Computed values

Q: What does PBE give for Al9HfTaTi [Fmm2]?
A: The formation energy is -0.37 eV/atom.

Task: estimate the PBEsol result for HgCaF3 [R3c].
Answer: density 6.019 g/cm³, mean distance to the nearest neighbour 2.298 Å, lattice constant a 6.098 Å, lattice constant c 15.30 Å and mean distance from the F site to its first shell of neighbours 2.244 Å

Task: estimate the rev-vdW-DF2 result for As2FeAlO6 [Pmm2].
Answer: formation energy -1.51 eV/atom

Q: What does PET-MAD-S 1.6 (machine-learned potential) give for trigonal BaSi2 [P-3m1]?
A: The lowest optical phonon at the zone centre (negative if imaginary) is 136.1 cm⁻¹.

Task: estimate the r2SCAN result for VZr3Hf2N6 [C2].
Answer: density of states within about 0.4 eV of the Fermi level 0.361 states/eV per atom

Q: What does LAK give for B1 CsI ((001) biaxial strain, ε = -3%)?
A: The calculated band gap is 4.35 eV.
Experiment gives CsI (Pm-3m) a band gap of 6.0 eV (approximate, undoped).

Task: estimate the PBEsol result for rutile GeO2 [P42/mnm] (uniaxial strain ∥ [100]: +0.8%) (remark: without LO-TO splitting).
Answer: highest zone-center phonon frequency 813 cm-1
Experiment gives unstrained GeO2 (rutile, P42/mnm) a highest zone-centre phonon of 870 cm⁻¹ (B2g Raman).

Q: What does PBE give for Pt3FeZr2 [R-3m]?
A: The net magnetic moment is 0.34 μB/atom.

Task: estimate the PBEsol result for a 2D sheet of MoSSe (in-plane εxx = εyy = -1%) (remark: without LO-TO splitting).
Answer: highest zone-center phonon frequency 432 cm-1

Task: estimate the LDA result for SnC2O6 [C2].
Answer: mean electron effective mass 0.69 m_e

Q: What does RPBE give for MgSrBr4 [P4/mmm]?
A: The hole mass (harmonic mean over directions) is 0.904 m_e.

Q: What does PBE+D3(BJ) give for In2GaP2Sb [P3m1] (+1.5% shear strain between [0001] and [11-20])?
A: The energy relative to the unstrained cell is 0.445 meV/atom and the shear stress is 0.353 GPa.

Q: What does PBE+D3(BJ) give for MoYSe3 [P3m1] ((0001) biaxial strain, ε = +3.6%)?
A: The density of states within about 0.2 eV of the Fermi level is 0.430 states/eV per atom, the spin polarisation near the Fermi level is -41.74 %, the largest spin moment on one atom is 1.626 μB, the energy relative to the unstrained cell is 7.139 meV/atom and the mean in-plane stress, positive in tension is 1.368 GPa.

Q: What does LDA give for MnGeS2 [Pmmm]?
A: The largest spin moment on one atom is 4.025 μB.

Q: What does SevenNet-l3i5+D3(BJ) (machine-learned potential) give for MgBaOTe [R3m] (remark: without LO-TO splitting)?
A: The highest zone-center phonon frequency is 308 cm-1.

Q: What does PBE+D3(BJ) give for CdPbTe2 [P-6m2]?
A: The lattice constant a is 4.524 Å, the lattice constant c is 17.48 Å, the density is 6.162 g/cm³ and the mean distance to the nearest neighbour is 2.887 Å.

Q: What does PBE give for ScLaSb4 [Amm2] (remark: doubtful)?
A: The density of states within about 0.2 eV of the Fermi level is 0.553 states/eV per atom.

Q: What does PET-MAD-S 1.6 (machine-learned potential) give for Ga6PAs2Sb3 [Pm]?
A: The elastic Debye temperature is 296.3 K.

Task: estimate the PET-MAD-S 1.6 (machine-learned potential) result for IrTiSi2 [P21/m] ((001) biaxial strain, ε = -1%).
Answer: energy relative to the unstrained cell 1.867 meV/atom and mean in-plane stress, positive in tension -2.065 GPa

Q: What does PET-MAD-S 1.6 (machine-learned potential) give for Ta3NbO10 [Pm] (-1.6% biaxial strain in the (001) plane)?
A: The energy relative to the unstrained cell is 6.992 meV/atom and the mean in-plane stress, positive in tension is -5.651 GPa.

Q: What does revPBE give for NiPd [P-6m2] (remark: doubtful)?
A: The mean Fermi velocity is 2.023 10⁵ m/s.

Q: What does PBE give for wurtzite MnO (moments aligned ferromagnetically) (remark: doubtful: it includes the strain energy of another functional's geometry)?
A: The formation energy is -1.43 eV/atom.
In experiments on MnO (Fm-3m), the formation enthalpy is -385.2 kJ/mol (powder, tabulated thermochemical value).

Task: estimate the PET-OMAD-S (machine-learned potential) result for TaGe [F-43m].
Answer: volume 24.1 Å³/atom

Task: estimate the LDA (VWN) result for KYF4 [R-3m].
Answer: mean electron effective mass 0.55 m_e

Q: What does PBEsol give for CoNi4Si10 [R-3m] (at 3 GPa)?
A: The volume is 12.6 Å³/atom.

Task: estimate the HSE06 result for Ti3GeO8 [Cmmm] ((010) biaxial strain, ε = +2.4%).
Answer: calculated smallest direct gap 2.876 eV

Q: What does PBEsol give for Sn2ZrTiO6 [P4/mmm]?
A: The density is 6.025 g/cm³, the mean distance to the nearest neighbour is 2.128 Å, the lattice constant a is 4.037 Å, the lattice constant c is 7.989 Å and the mean distance from the Sn site to its 12 nearest neighbours is 2.846 Å.

Task: estimate the PBEsol result for Al7GaP8 [Pm].
Answer: formation energy -0.55 eV/atom

Task: estimate the PBEsol result for a 2D sheet of SnSSe (in-plane εxx = εyy = +1%).
Answer: lowest optical phonon at the zone centre (negative if imaginary) 133.6 cm⁻¹

Q: What does WC give for AlCuPt2 [P4/mmm] (uniaxial strain ∥ [110]: +1.5%)?
A: The density of states within about 0.2 eV of the Fermi level is 0.176 states/eV per atom and the mean Fermi velocity is 6.225 10⁵ m/s.

Q: What does HSE06@PBE give for α-cristobalite SiO2 [P41212] (+1% biaxial strain in the (100) plane)?
A: The calculated band gap is 7.38 eV.
Experimentally, unstrained SiO2 (phase not stated) has a band gap of 9.0 eV (indirect).

Task: estimate the PW91 result for GaAgS2 [R3m].
Answer: energy relative to the I-42d structure 179.1 meV/atom